Computed values

r2SCAN predicts that CdZnTeI2 [Imm2] has a G-modulus of 7 GPa and a modulus of elasticity of 18 GPa.

r2SCAN gives Al4 Fe3 Si1 [P4/mmm, No. 123] a G-modulus of 126 GPa and a modulus of elasticity of 295 GPa.

r2SCAN predicts that N1 Pt1 Ti3 [Pm-3m, No. 221] has a G-modulus of 113 GPa and a modulus of elasticity of 289 GPa.

r2SCAN+rVV10 gives Cd5 Li6 Sb4 Sn1 [I-4, No. 82] a G-modulus of 17 GPa and a modulus of elasticity of 45 GPa.

r2SCAN gives Ga2O3 (gallium sesquioxide) [R-3, No. 148] a G-modulus of 79 GPa and a modulus of elasticity of 210 GPa. As measured, Ga2O3 (C2/m) has a Young's modulus of 209.3 GPa (single crystal, resonant ultrasound spectroscopy). As measured, Ga2O3 (β, C2/m) has a shear modulus of 88 GPa (single crystal).

r2SCAN predicts that Al3 Re5 [P4/mmm, No. 123] has a G-modulus of 108 GPa and a modulus of elasticity of 284 GPa.

r2SCAN+U predicts that Cr1 Mg30 Ni1 O32 [P4/mmm, No. 123] has a G-modulus of 111 GPa and a modulus of elasticity of 273 GPa.

r2SCAN predicts that Sc2ON [P4/nmm] has a G-modulus of 144 GPa and a modulus of elasticity of 348 GPa.

r2SCAN predicts that B1 Nd1 Pt3 [P4mm, No. 99] has a G-modulus of 66 GPa and a modulus of elasticity of 177 GPa.

r2SCAN predicts that C3 Nb2 O1 Zr2 [R-3m, No. 166] has a G-modulus of 157 GPa and a modulus of elasticity of 391 GPa.

r2SCAN gives C1 In1 Ta3 Zn2 [Fd-3m, No. 227] a G-modulus of 104 GPa and a modulus of elasticity of 263 GPa.

r2SCAN predicts that stannite Cu2HgSnTe4 has a G-modulus of 21 GPa and a modulus of elasticity of 54 GPa.

r2SCAN gives TlSnF6 [R-3] a G-modulus of 10 GPa and a modulus of elasticity of 24 GPa.

r2SCAN+rVV10 predicts that Os3Te2Se4 [Pbca] has a G-modulus of 106 GPa and a modulus of elasticity of 261 GPa.

r2SCAN+U gives Ag1 Fe1 O7 V2 [P-1, No. 2] a G-modulus of 37 GPa and a modulus of elasticity of 97 GPa.

r2SCAN predicts that Ir1 K2 O6 V1 [Fm-3m, No. 225] has a G-modulus of 118 GPa and a modulus of elasticity of 294 GPa.

r2SCAN+rVV10 predicts that Ca1 Li2 S4 Sn1 [I-42m, No. 121] has a G-modulus of 17 GPa and a modulus of elasticity of 45 GPa.

PBEsol predicts that Mg1 Nb6 O16 [P1, No. 1] has a G-modulus of 70 GPa and a modulus of elasticity of 185 GPa.

r2SCAN+U predicts that Cu1 O14 S2 Te2 Y2 [P-1, No. 2] has a G-modulus of 35 GPa and a modulus of elasticity of 88 GPa.

r2SCAN+rVV10 predicts that rutile-type zirconium(IV) oxide has a G-modulus of 99 GPa and a modulus of elasticity of 257 GPa. Measurements on ZrO2 (monoclinic, P21/c) find a shear modulus of 96.5 GPa. Measurements on ZrO2 (phase not stated) find a Young's modulus of 200 GPa (ceramic, in tension).

r2SCAN predicts that Fe2 Pt1 Se9 [P2_1, No. 4] has a G-modulus of 31 GPa and a modulus of elasticity of 76 GPa.

r2SCAN predicts that F1 Mg2 N2 V1 [P6_3/mmc, No. 194] has a G-modulus of 73 GPa and a modulus of elasticity of 185 GPa.

r2SCAN predicts that Cr4CN3 [P-6m2] has a G-modulus of 239 GPa and a modulus of elasticity of 575 GPa.

r2SCAN gives Cd2 I6 Zn1 [Ccce, No. 68] a G-modulus of 5 GPa and a modulus of elasticity of 13 GPa.